{"formula": "BCu2InSe4", "sg": "No. 82", "xc": "r2SCAN", "electronic permittivity by r2SCAN": 9.33}
{"formula": "beta-indium monoselenide", "case": "(0001)-oriented surface", "xc": "r2SCAN", "surface energy [J/m2]": 0.03}
{"formula": "AlMnPt", "sg": "No. 194", "case": "(10-12)-oriented surface, slab: large", "xc": "RPBE", "adsorption energy of N by RPBE [eV]": -0.56, "adsorption energy of O by RPBE [eV]": -1.10, "adsorption energy of N less that of O by RPBE [eV]": 0.54}
{"formula": "Cr4InS8", "sg": "No. 216", "xc": "r2SCAN", "volume [Å³/atom]": 19.6}
{"formula": "Mg4Al", "sg": "Immm", "xc": "r²SCAN+rVV10", "shear modulus [GPa]": 26, "Young's modulus [GPa]": 65}
{"formula": "K2ZnGeO4", "sg": "Pca21", "xc": "r2SCAN", "electronic permittivity by r2SCAN": 2.91}
{"formula": "cubic indium phosphide", "sg": "No. 216", "xc": "r2SCAN", "volume [Å³/atom]": 25.8, "measured": "volume = 25.03 Å³/atom (diffraction)"}
{"formula": "Al2NbTi3", "sg": "No. 164", "case": "(10-12)-oriented surface", "xc": "r2SCAN", "surface energy [J/m2]": 2.05}
{"formula": "O5SiZn2", "sg": "No. 44", "xc": "r2SCAN", "volume [Å³/atom]": 13.6}
{"formula": "GeS3Si", "sg": "No. 14", "xc": "r2SCAN", "shear modulus [GPa]": 10, "Young's modulus [GPa]": 24}
{"formula": "vanadium(III) fluoride", "sg": "No. 167", "case": "(10-14)-oriented surface", "xc": "r²SCAN+rVV10", "semilocal electron affinity [eV]": 6.63, "semilocal ionisation energy [eV]": 7.17}
{"formula": "As2STe2", "sg": "No. 166", "xc": "the study of doping limits (r²SCAN+rVV10, against HSE06's band edges)", "n-type doping limit below the conduction-band bottom [eV]": 0.45, "p-type doping limit above the valence-band top [eV]": 0.18}
{"formula": "GePtS", "sg": "No. 29", "xc": "derived from HSE06, and from the study of doping limits (r²SCAN, against HSE06's band edges)", "span between the two doping limits [eV]": 2.59}
{"formula": "CrOF", "sg": "Pmmn", "xc": "r²SCAN+rVV10", "volume [Å³/atom]": 10.7}
{"formula": "HfO9V3", "sg": "No. 14", "xc": "r²SCANh", "calculated least direct gap [eV]": 2.59, "density [g/cm³]": 4.12, "energy above competing phases [meV/atom]": 47}
{"formula": "calcium pyroniobate", "sg": "No. 14", "xc": "r2SCAN", "volume [Å³/atom]": 14.8, "measured": "Ca2Nb2O7 (Pna21): volume = 12.73 Å³/atom (293 K, diffraction)"}